First-principles data

We ran MACE-MPA-0 (machine-learned potential) on Ni₂TaTiSi₄ (space group No. 10) (remark: without LO-TO splitting) and found that its highest zone-center phonon frequency is 382 cm⁻¹. We ran DFT (PBE) on SnCuNiCo (space group No. 11) (+1.5% uniaxial strain along [001]) and found that its lattice constant a is 4.676 Å, its lattice constant b is 4.266 Å, its lattice constant c is 5.430 Å, its density is 9.196 g/cm³, its mean distance to the nearest neighbour is 2.571 Å and its shortest distance from Ni to its first shell of neighbours is 2.544 Å. We ran DFT (PBE) on W2MoO9 (space group Cmmm) and found that its volume is 15.2 Å³ per atom. When InS (space group No. 194) (started as wurtzite) is calculated with rev-vdW-DF2 (remark: doubtful: it includes the strain energy of another functional's geometry), the energy relative to the P63/mmc structure is 189.8 meV/atom. When MnCoP (space group No. 189) (started as Amm2) is calculated with r2SCAN meta-GGA, the net magnetic moment is 1.07 μB per atom. In experiments on MnCoP (Pnma), the saturation moment per atom is 1 μB (approximate). We ran HSE06@PBE on rhombohedral perovskite NbKO₃ and found that its calculated band gap is 4.26 eV. When SnGeSi₂O₈ (space group No. 10) is calculated with r2SCAN meta-GGA, the hole mass (harmonic mean over directions) is 1.377 m_e. When 1T-TiTe₂ (space group No. 164) is calculated with DFT (PBEsol), the lowest optical phonon at the zone centre (negative if imaginary) is 100.4 cm⁻¹. When SnGeSi₁₄ (space group No. 111) (-3% uniaxial strain along [100]) is calculated with PET-MAD-S 1.6 (machine-learned potential), the volume is 20.9 Å³ per atom. We ran DFT (PBEsol) on GaCl₂ (space group No. 52) and found that its lattice constant a is 7.080 Å, its lattice constant b is 9.462 Å, its lattice constant c is 9.495 Å, its density is 2.937 g/cm³ and its mean distance to the nearest neighbour is 2.332 Å. Experimentally, it has a = 7.223, b = 9.721, c = 9.542 Å (diffraction, on the paper's own axes) and a density of 2.74 g/cm³. When AlGa₂PAs₂ (space group No. 119) (-3.6% biaxial strain in the (100) plane) is calculated with GFN1-xTB (tight binding), the energy relative to the unstrained cell is 23.40 meV/atom and the mean in-plane stress, positive in tension is -4.663 GPa. When SnMn (space group No. 123) is calculated with DFT (PBE), the volume is 18.7 Å³ per atom.